DFT results

Formula & Symmetry & Method & Volume [Å³ per atom] & measured \\
\hline
LaThPbSb & P4/mmm & DFT (r2SCAN) & 34 & - \\
Ba$_{2}$Sr(O$_{2}$)$_{3}$ & Immm & r2SCAN+rVV10 & 15 & - \\
tetragonal Ruddlesden-Popper Sr$_{3}$Hf$_{2}$O$_{7}$ & - & DFT (r2SCAN) & 15 & - \\
Pr$_{2}$O$_{2}$Te & I4/mmm & DFT (r2SCAN) & 22 & volume 21.16 Å³/atom (diffraction) \\
Be & P6$_{3}$/mmc & DFT (r2SCAN) & 8 & volume 8.11 Å³/atom (diffraction) \\
LiMgTa$_{4}$O$_{12}$ & Pmmm & DFT (r2SCAN) & 12 & - \\
RaIr$_{2}$ & P6/mmm & DFT (PBE) & 27 & - \\
K2NaTlV2O6F2 & P-3m1 & BEEF-vdW & 18 & - \\
diaspore (AlO(OH)) & - & DFT (r2SCAN) & 7 & volume 7.37 Å³/atom (diffraction) \\
ScMg$_{3}$ & I$\bar{4}$3m & DFT (PBE) & 23 & - \\
Zr$_{3}$Ni$_{4}$Sn$_{3}$ & P3m1 & DFT (r2SCAN) & 18 & - \\
UTiO$_{5}$ & P222$_{1}$ & r2SCAN+rVV10 & 13 & - \\
BaEuF$_{4}$ & R$\bar{3}$m & DFT (r2SCAN) & 18 & - \\
Rb2Cu9S6 & Pm & DFT (r2SCAN) & 19 & - \\
BaAl$_{2}$ThN$_{4}$ & P2$_{1}$ & r2SCAN+rVV10 & 15 & - \\
elpasolite Rb$_{2}$NaYF$_{6}$ & - & DFT (r2SCAN) & 17 & volume 17.59 Å³/atom (diffraction) \\